Computed values

Q: What does r2SCAN meta-GGA give for La8Ag2Al [C2/m, #12] (remark: metallic, and in good metals electrons carry most of the heat)?
A: The Pugh's ratio B/G is 2.31, the speed of longitudinal sound waves is 3.06 km s⁻¹, the transverse sound velocity is 1.60 km s⁻¹, the average sound velocity is 1.79 km s⁻¹, the ΘD is 168 K and the minimal lattice thermal conductivity (k_min) is 0.34 W/m-K.

Task: estimate the r2SCAN+rVV10 result for Rb2YBiS4 [P2/m, #10].
Answer: Pugh's ratio B/G 1.69, speed of longitudinal sound waves 4.32 km s⁻¹, transverse sound velocity 2.48 km s⁻¹, average sound velocity 2.76 km s⁻¹, ΘD 271 K and minimal lattice thermal conductivity (k_min) 0.56 W/m-K

Task: estimate the r2SCAN+rVV10 result for C12H24N3O12Tb [R3].
Answer: Pugh's ratio B/G 1.69, speed of longitudinal sound waves 4.09 km s⁻¹, transverse sound velocity 2.35 km s⁻¹, average sound velocity 2.61 km s⁻¹, ΘD 383 K and minimal lattice thermal conductivity (k_min) 1.2 W/m-K

Q: What does r2SCAN meta-GGA give for NaLiAs2S4 [P1, #1]?
A: The Pugh's ratio B/G is 1.79, the speed of longitudinal sound waves is 3.70 km s⁻¹, the transverse sound velocity is 2.09 km s⁻¹, the average sound velocity is 2.33 km s⁻¹, the ΘD is 248 K and the minimal lattice thermal conductivity (k_min) is 0.56 W/m-K.

Task: estimate the r2SCAN meta-GGA result for Cu3GeSe2S2 [C2, #5] (remark: metallic, and in good metals electrons carry most of the heat).
Answer: Pugh's ratio B/G 2.65, speed of longitudinal sound waves 4.78 km s⁻¹, transverse sound velocity 2.40 km s⁻¹, average sound velocity 2.69 km s⁻¹, ΘD 298 K and minimal lattice thermal conductivity (k_min) 0.74 W/m-K

Q: What does r2SCAN meta-GGA give for ScTiFeCo [F-43m, #216] (remark: metallic, and in good metals electrons carry most of the heat)?
A: The Pugh's ratio B/G is 1.70, the speed of longitudinal sound waves is 6.01 km s⁻¹, the transverse sound velocity is 3.45 km s⁻¹, the average sound velocity is 3.84 km s⁻¹, the ΘD is 473 K and the minimal lattice thermal conductivity (k_min) is 1.2 W/m-K.

Task: estimate the r2SCAN+U result for MnHP2O7 [P21/c].
Answer: Pugh's ratio B/G 1.07, speed of longitudinal sound waves 5.35 km s⁻¹, transverse sound velocity 3.45 km s⁻¹, average sound velocity 3.79 km s⁻¹, ΘD 504 K and minimal lattice thermal conductivity (k_min) 1.4 W/m-K

Q: What does r2SCAN meta-GGA give for ScMg5Rh6 [Cmmm, #65] (remark: metallic, and in good metals electrons carry most of the heat)?
A: The Pugh's ratio B/G is 1.99, the speed of longitudinal sound waves is 5.51 km s⁻¹, the transverse sound velocity is 3.02 km s⁻¹, the average sound velocity is 3.37 km s⁻¹, the ΘD is 407 K and the minimal lattice thermal conductivity (k_min) is 1.1 W/m-K.

Q: What does r2SCAN meta-GGA give for SrAl4O7 (strontium dialuminate) [Pmn2_1, #31]?
A: The Pugh's ratio B/G is 1.27, the speed of longitudinal sound waves is 5.29 km s⁻¹, the transverse sound velocity is 3.28 km s⁻¹, the average sound velocity is 3.61 km s⁻¹, the ΘD is 454 K and the minimal lattice thermal conductivity (k_min) is 1.2 W/m-K.

Task: estimate the r2SCAN meta-GGA result for Ti2Mo6Al [C2/m, #12] (remark: metallic, and in good metals electrons carry most of the heat).
Answer: Pugh's ratio B/G 2.73, speed of longitudinal sound waves 6.16 km s⁻¹, transverse sound velocity 3.06 km s⁻¹, average sound velocity 3.43 km s⁻¹, ΘD 408 K and minimal lattice thermal conductivity (k_min) 1.1 W/m-K

Task: estimate the r2SCAN+rVV10 result for BaMgSb2 [I4/mmm, #139] (remark: metallic, and in good metals electrons carry most of the heat).
Answer: Pugh's ratio B/G 1.36, speed of longitudinal sound waves 3.82 km s⁻¹, transverse sound velocity 2.33 km s⁻¹, average sound velocity 2.57 km s⁻¹, ΘD 241 K and minimal lattice thermal conductivity (k_min) 0.47 W/m-K

Q: What does r2SCAN meta-GGA give for Hf2Ni3PdAl2 [P3m1, #156] (remark: metallic, and in good metals electrons carry most of the heat)?
A: The Pugh's ratio B/G is 2.49, the speed of longitudinal sound waves is 5.16 km s⁻¹, the transverse sound velocity is 2.64 km s⁻¹, the average sound velocity is 2.95 km s⁻¹, the ΘD is 357 K and the minimal lattice thermal conductivity (k_min) is 0.96 W/m-K.

Task: estimate the r2SCAN meta-GGA result for baddeleyite-type titania.
Answer: Pugh's ratio B/G 1.89, speed of longitudinal sound waves 8.34 km s⁻¹, transverse sound velocity 4.64 km s⁻¹, average sound velocity 5.17 km s⁻¹, ΘD 723 K and minimal lattice thermal conductivity (k_min) 2.2 W/m-K
Measurements on TiO2 (P42/mnm) find a transverse speed of sound of 5.14 km/s (Voigt-Reuss-Hill average of measured elastic constants). Measurements on TiO2 (phase not stated) find a longitudinal speed of sound of 9.26 km/s (298 K) and a Debye temperature of 760 K (calorimetric, low-temperature limit).

Q: What does r2SCAN meta-GGA give for Ba5YO6 [C2/m] (remark: metallic, and in good metals electrons carry most of the heat)?
A: The Pugh's ratio B/G is 1.98, the speed of longitudinal sound waves is 4.73 km s⁻¹, the transverse sound velocity is 2.60 km s⁻¹, the average sound velocity is 2.90 km s⁻¹, the ΘD is 320 K and the minimal lattice thermal conductivity (k_min) is 0.76 W/m-K.

Task: estimate the r2SCAN meta-GGA result for Ni2ZnSi [P4/mmm, #123] (remark: metallic, and in good metals electrons carry most of the heat).
Answer: Pugh's ratio B/G 2.58, speed of longitudinal sound waves 5.93 km s⁻¹, transverse sound velocity 3.00 km s⁻¹, average sound velocity 3.36 km s⁻¹, ΘD 446 K and minimal lattice thermal conductivity (k_min) 1.3 W/m-K

Task: estimate the r2SCAN meta-GGA result for TiNb2Ge6 [C222, #21] (remark: metallic, and in good metals electrons carry most of the heat).
Answer: Pugh's ratio B/G 1.27, speed of longitudinal sound waves 6.23 km s⁻¹, transverse sound velocity 3.86 km s⁻¹, average sound velocity 4.26 km s⁻¹, ΘD 503 K and minimal lattice thermal conductivity (k_min) 1.2 W/m-K

Task: estimate the r2SCAN meta-GGA result for Ta2NiB2 [Immm, #71] (remark: metallic, and in good metals electrons carry most of the heat).
Answer: Pugh's ratio B/G 1.42, speed of longitudinal sound waves 6.47 km s⁻¹, transverse sound velocity 3.90 km s⁻¹, average sound velocity 4.31 km s⁻¹, ΘD 577 K and minimal lattice thermal conductivity (k_min) 1.6 W/m-K

Q: What does r2SCAN meta-GGA give for Sc6SnP2S3 [C2/m] (remark: metallic, and in good metals electrons carry most of the heat)?
A: The Pugh's ratio B/G is 1.58, the speed of longitudinal sound waves is 6.54 km s⁻¹, the transverse sound velocity is 3.83 km s⁻¹, the average sound velocity is 4.25 km s⁻¹, the ΘD is 471 K and the minimal lattice thermal conductivity (k_min) is 1.1 W/m-K.

Q: What does r2SCAN meta-GGA give for SrZrSi3O9 [P-6c2, #188]?
A: The Pugh's ratio B/G is 2.16, the speed of longitudinal sound waves is 7.15 km s⁻¹, the transverse sound velocity is 3.82 km s⁻¹, the average sound velocity is 4.27 km s⁻¹, the ΘD is 531 K and the minimal lattice thermal conductivity (k_min) is 1.4 W/m-K.

Q: What does r2SCAN meta-GGA give for Sc4Cu2ZnGa [R-3m, #166] (remark: metallic, and in good metals electrons carry most of the heat)?
A: The Pugh's ratio B/G is 2.04, the speed of longitudinal sound waves is 5.37 km s⁻¹, the transverse sound velocity is 2.93 km s⁻¹, the average sound velocity is 3.27 km s⁻¹, the ΘD is 372 K and the minimal lattice thermal conductivity (k_min) is 0.92 W/m-K.

Q: What does r2SCAN meta-GGA give for PdPtZn4 [C2/m, #12] (remark: metallic, and in good metals electrons carry most of the heat)?
A: The Pugh's ratio B/G is 3.14, the speed of longitudinal sound waves is 4.37 km s⁻¹, the transverse sound velocity is 2.07 km s⁻¹, the average sound velocity is 2.33 km s⁻¹, the ΘD is 287 K and the minimal lattice thermal conductivity (k_min) is 0.81 W/m-K.

Task: estimate the r2SCAN meta-GGA result for ScZr2B6 [P6/mmm, #191] (remark: metallic, and in good metals electrons carry most of the heat).
Answer: Pugh's ratio B/G 0.98, speed of longitudinal sound waves 10.1 km s⁻¹, transverse sound velocity 6.63 km s⁻¹, average sound velocity 7.26 km s⁻¹, ΘD 997 K and minimal lattice thermal conductivity (k_min) 2.8 W/m-K

Q: What does r2SCAN+U give for Mg2SnVO6 [P1]?
A: The Pugh's ratio B/G is 1.87, the speed of longitudinal sound waves is 7.89 km s⁻¹, the transverse sound velocity is 4.41 km s⁻¹, the average sound velocity is 4.91 km s⁻¹, the ΘD is 667 K and the minimal lattice thermal conductivity (k_min) is 1.9 W/m-K.

Task: estimate the r2SCAN meta-GGA result for ScTi3As2 [I4mm] (remark: metallic, and in good metals electrons carry most of the heat).
Answer: Pugh's ratio B/G 1.66, speed of longitudinal sound waves 6.36 km s⁻¹, transverse sound velocity 3.67 km s⁻¹, average sound velocity 4.08 km s⁻¹, ΘD 473 K and minimal lattice thermal conductivity (k_min) 1.2 W/m-K

Q: What does r2SCAN meta-GGA give for Fe3Ni3Ga2 [Pmmm] (remark: metallic, and in good metals electrons carry most of the heat)?
A: The Pugh's ratio B/G is 2.39, the speed of longitudinal sound waves is 5.71 km s⁻¹, the transverse sound velocity is 2.96 km s⁻¹, the average sound velocity is 3.31 km s⁻¹, the ΘD is 433 K and the minimal lattice thermal conductivity (k_min) is 1.2 W/m-K.

Q: What does r2SCAN+U give for NaV2O4 [Pmmn, #59]?
A: The Pugh's ratio B/G is 2.02, the speed of longitudinal sound waves is 6.16 km s⁻¹, the transverse sound velocity is 3.36 km s⁻¹, the average sound velocity is 3.75 km s⁻¹, the ΘD is 489 K and the minimal lattice thermal conductivity (k_min) is 1.4 W/m-K.

Task: estimate the r2SCAN meta-GGA result for CaGa2Se2S2 [Cccm].
Answer: Pugh's ratio B/G 2.34, speed of longitudinal sound waves 3.92 km s⁻¹, transverse sound velocity 2.04 km s⁻¹, average sound velocity 2.29 km s⁻¹, ΘD 236 K and minimal lattice thermal conductivity (k_min) 0.54 W/m-K

Task: estimate the r2SCAN+rVV10 result for CsCeCuS3 [Cmcm, #63].
Answer: Pugh's ratio B/G 1.57, speed of longitudinal sound waves 3.87 km s⁻¹, transverse sound velocity 2.27 km s⁻¹, average sound velocity 2.52 km s⁻¹, ΘD 252 K and minimal lattice thermal conductivity (k_min) 0.53 W/m-K

Q: What does r2SCAN meta-GGA give for Ca2Pt2In3 [C2/m, #12] (remark: metallic, and in good metals electrons carry most of the heat)?
A: The Pugh's ratio B/G is 2.23, the speed of longitudinal sound waves is 3.80 km s⁻¹, the transverse sound velocity is 2.01 km s⁻¹, the average sound velocity is 2.25 km s⁻¹, the ΘD is 236 K and the minimal lattice thermal conductivity (k_min) is 0.54 W/m-K.

Task: estimate the r2SCAN meta-GGA result for Ca2AgZn2P3 [P6_3/mmc, #194].
Answer: Pugh's ratio B/G 1.67, speed of longitudinal sound waves 5.48 km s⁻¹, transverse sound velocity 3.16 km s⁻¹, average sound velocity 3.51 km s⁻¹, ΘD 386 K and minimal lattice thermal conductivity (k_min) 0.89 W/m-K

Task: estimate the r2SCAN+rVV10 result for TeSe2 [R-3m, #166].
Answer: Pugh's ratio B/G 1.77, speed of longitudinal sound waves 3.04 km s⁻¹, transverse sound velocity 1.72 km s⁻¹, average sound velocity 1.92 km s⁻¹, ΘD 189 K and minimal lattice thermal conductivity (k_min) 0.39 W/m-K

Task: estimate the r2SCAN meta-GGA result for Y2CoNi3P4 [P-4m2, #115] (remark: metallic, and in good metals electrons carry most of the heat).
Answer: Pugh's ratio B/G 1.97, speed of longitudinal sound waves 6.37 km s⁻¹, transverse sound velocity 3.51 km s⁻¹, average sound velocity 3.91 km s⁻¹, ΘD 481 K and minimal lattice thermal conductivity (k_min) 1.3 W/m-K